| crystal | symmetry | method | remark | volume [Å³ per atom] | expt. |
|---|---|---|---|---|---|
| Ba1 O7 Si2 Zn2 | #63 | rigid-ion Morse (force field) | doubtful: it relaxed to a cell whose proportions differ from the given one's by over 8% | 13.5 | Ba1 O7 Si2 Zn2 (Cmc21): volume = 13.93 Å³/atom (diffraction) |
| Cl8 Ge2 Sn1 | #12 | r2SCAN+rVV10 | - | 26.7 | - |
| In2ScAg3 | P4/mmm | MACE-MPA-0 (machine-learned potential) | doubtful: it relaxed to a cell whose proportions differ from the given one's by over 8% | 20.8 | - |
| Hf2ZrSnSe7S | Cm | rev-vdW-DF2 | - | 25.8 | - |
| LuScMn4C4 | F222 | DFT (r2SCAN) | - | 10.8 | - |
| Co1 Ir1 | #141 | PET-OMat-S (machine-learned potential) | - | 12.6 | - |
| Mg1 P2 | #33 | hybrid DFT (HSE06) | - | 23.0 | - |
| Al1 Ba2 Pt1 | #160 | WC | doubtful: it relaxed to a cell whose proportions differ from the given one's by over 8% | 35.7 | - |
| C2 Ga13 | #166 | r2SCAN+SOC | - | 19.4 | - |
| Cu1 Ir2 Ni1 Ti12 | #202 | DFT-PBEsol | - | 15.0 | - |
| Gd1 Mn1 O8 Sb2 | #3 | hybrid DFT (HSE06) | - | 12.1 | - |
| CaRuCoSi2 | I-4m2 | PET-OMat-S (machine-learned potential) | - | 16.2 | - |
| Pt3 Ti2 Zn2 | #166 | MACE-MPA-0 (machine-learned potential) | - | 16.4 | - |
| Ga4 La1 Sc1 Zn8 | #12 | DFT (r2SCAN) | - | 17.1 | - |
| C2 Hf1 N3 Ti4 | #107 | r2SCAN+D3(BJ)-ATM | - | 10.2 | - |
| Co2 Ni1 Pd1 | #187 | EAM (force field) | - | 12.2 | - |